| Crystal | Symmetry | Case | Functional | Remark | Calculated E_gap [eV] | experimental value |
|---|---|---|---|---|---|---|
| Cd4Zn4Se7Te | P3m1 | - | vdW-DF3-opt1 | - | 0.00 | - |
| CdZnSSe | P63mc | -2% biaxial strain in the (10-10) plane | TASK | - | 2.69 | Cd0.5Zn0.5S0.5Se0.5 (wurtzite, P63mc): band gap = 2.45 eV (film, 300 K, optical transmission) |
| Mn2Cu3Ge | P63/mmc | - | PBEsol | not the ground state | 0.00 | - |
| CoPtNiGa | P4/nmm | - | HISS | - | 0.00 | - |
| BaPt4Ag | F-43m | - | HISS | - | 0.00 | - |
| CsVAs2O7 | C2 | - | r²SCAN | doubtful | 1.01 | - |
| Na6O2ClBr | Cmmm | - | HSE06 | - | 3.32 | - |
| CaMg2S3 | Immm | - | DD-r2SCANH | - | 4.85 | - |
| PdCu2Ag | P4/mmm | - | HSE06 | - | 0.00 | - |
| Cu2HgSnSTe3 | Cm | +3% uniaxial strain along [010] | HSE06 | doubtful | 0.37 | - |
| carbon ditelluride | P41212 | at 2 GPa | HSE06 | - | 0.36 | - |
| Cu4ZnCdSn2S8 | C2 | +2% biaxial strain in the (001) plane | HSE06 | - | 1.28 | - |
| Fe3Sn | P63/mmc | +1% biaxial strain in the (10-10) plane | HSE06 | - | 0.00 | - |
| Pd6SbTe2 | I4mm | +1% biaxial strain in the (001) plane | PBEsol+DMFT | - | 0.00 | - |
| Li2MgGeS4 | I-4 | - | HSE12s | - | 4.21 | - |
| Rb2GeCl4 | C2/m | on the lattice of Rb2SnCl4 | r²SCAN | - | 2.76 | - |